Computed values

crystal, symmetry, system, measured, functional, remark, result
LaKO2, R-3m, at 10 GPa, LaKO2 (R-3m) at ambient pressure: volume = 18.49 Å³/atom (diffraction), revPBE+D3(BJ), -, cell volume per atom 19.6 Å³ per atom
InGaAs2, Cm, -2.4% uniaxial strain along [100], -, DFT-PBE, -, maximum first-shell bond length around arsenic 2.669 Å; mean lateral strain ε_lat 0.637 %
GaAlAsSb, R3m, -, -, DFT-PBEsol, without LO-TO splitting, highest Γ-point phonon frequency 323 cm^-1
trigonal Mg4S3Te, P3m1, -, -, PW91, -, hole effective mass (harmonic mean over directions) 0.428 m0
monoclinic InYN2, P2_1/m, -, -, PET-OMAD-S (machine-learned potential), -, formation energy -0.85 eV/atom
Ta4Co6RhCu, Cm, -1.6% biaxial strain in the (100) plane, -, DFT-PBEsol, -, magnetization M 0.19 μB per atom
monoclinic SbFeO2F2, C2/c, +2% biaxial strain in the (100) plane, -, DFT-r2SCAN, -, maximum first-shell bond length around fluorine 2.007 Å; strain perpendicular to the (100) plane -0.568 %
tetragonal NbFeLiO4, P4_322, -, -, DFT-r2SCAN, -, "calculated E_CBM − E_VBM over the mesh k-points only (may exceed the true Eg, taken as 0 if below 0.1 eV) 0.61 eV"
trigonal MoZrHf2N4, P3m1, at 7.5 GPa, -, DFT-PBEsol, -, length of lattice vector a 3.008 Å; c lattice constant 11.31 Å; ρ 11.24 g/cc; average nearest-neighbor distance ⟨dNN⟩ 2.219 Å; minimum first-shell coordination distance d_min of Zr 2.288 Å; maximum first-shell bond length around zirconium 2.302 Å
ZrHf4N5, I4/mmm, -, -, DFT (LDA), -, ρ 12.96 g/cc; average nearest-neighbor distance ⟨dNN⟩ 2.228 Å; length of lattice vector a 3.166 Å; c lattice constant 22.39 Å; average of the 6 shortest interatomic distances from the Hf site 2.236 Å
monoclinic MoTiN, P2_1/c, -, -, PW91, doubtful: it includes the strain energy of another functional's geometry, energy relative to the Imma ordering -4.803 meV atom⁻¹
Hf2TiSiO8, I-4m2, -, -, HSEsol, -, calculated minimum direct band gap 5.495 eV